Simulation summary

compound; space group; system; theory; remark; calculated band gap [eV]; observed
K5LiSe3; P-62m; P = 2 GPa; DFT-LDA; -; 1.23; -
WMoN3F3; Cm; +1.2% biaxial strain in the (100) plane; GGA-PBEsol; -; 0.00; -
TaW4CN4; P-6m2; -; LDA (VWN); -; 0.00; -
tantalum pentoxide; Pbam; -1.2% biaxial strain parallel to (010); HSE06@PBE; -; 4.94; Ta2O5 (phase not stated): band gap 4.0 eV (n-type)
KNaPt4Se3S3; Cm; +0.8% biaxial strain parallel to (001); HSE06@PBE; -; 1.68; -
CaCdGeSe3; P-6; -; HSEsol; -; 0.00; -
Ba2YInSe5; Cmc2_1; +4.5% biaxial strain in (001), no Poisson relaxation; r²SCAN; -; 1.39; unstrained Ba2YInSe5 (Cmc21): band gap 2.31 eV (powder, diffuse reflectance)
WMoTe4; P-6m2; +4.5% biaxial strain in (0001), no Poisson relaxation; rev-vdW-DF2; -; 0.33; -
KBiO2; R-3m; -; PBE0@PBE; -; 2.56; -
Ga3PAs2; Cm; ordered, space group Cm; GW (G0W0@PBE); -; 1.64; -
NaBiSeTe; P3m1; -; GW (G0W0@PBE); -; 1.16; -
HfZrS4; P1; -; HSE; -; 1.58; -
RuNiGeSi; Pmn2_1; uniaxially strained by -3% along [100], zero transverse strain; r²SCAN; -; 0.00; -
MgZnO2; P3m1; +3% biaxial strain in (0001), no Poisson relaxation; GW (G0W0@PBE); -; 3.15; Mg0.5Zn0.5O (alloy): band gap 4.5 eV (film)
PbSi7C8; P3m1; -; DFT-LDA; doubtful: the gap is so narrow that the bands may be crossed or inverted; 0.09; -
gallium(II) sulfide; P-6m2; keeping the GaSe lattice; DFT-LDA; -; 0.61; unstrained GaS (beta polytype, hexagonal, P63/mmc): band gap 2.53 eV (300 K, photomodulated reflectance)